Computed values

When TlZnS2 (space group P-3m1) is calculated with r²SCAN+rVV10, the net moment is 0.0 μB/atom.

When Mg2In2SeS4 (space group P-3m1) is calculated with HSE06, the calculated band gap is 1.2 eV.

When HfNb4Mo (space group P-3m1) (pair: Mo Nb) is calculated with a learned potential, in random cells that it relaxed and DFT didn't, the ordering energy by a learned potential, in cells that it relaxed and DFT didn't is -12 meV per atom.

We ran PBEsol, harmonic on Ta6BeSn2 (space group P-62m) (element: Sn) and found that its root-mean-square displacement of Sn along one axis at 298 K by PBEsol is 0.065 Å.

When Sc2TiAg3C2 (space group R-3m) is calculated with r2SCAN, the energy of formation is -0.4 eV/atom.

We ran r2SCAN on NiAs-type niobium monosulfide and found that its volume is 16 Å³/atom. In the lab, it shows a volume of 15.42 Å³/atom (diffraction).

We ran r²SCAN+rVV10 on Y2CF2 (space group R-3m) and found that its volume is 16 Å³/atom.

We ran HSE06 on BiSeBr (space group Pnma) and found that its calculated band gap is 2.2 eV. Experiment gives BiSeBr (Pnma) an optical gap of 1.54 eV (light polarised E perpendicular to c).

We ran r²SCAN+rVV10 on Ca5Pb3 (space group P63/mcm) and found that its energy of formation is -0.7 eV/atom.

We ran HSE06 on CsSbO(OH)2 (space group P2_1/m) and found that its energy of formation is -1.3 eV/atom.

We ran mBJ on Hg3RhSe2F5 (space group Cm) and found that its calculated excess of the least direct gap over the band gap in mBJ is 0.00 eV.

We ran r2SCAN on TlGaCl4 (thallium tetrachlorogallate) (space group I4_1/a) and found that its volume is 30 Å³/atom.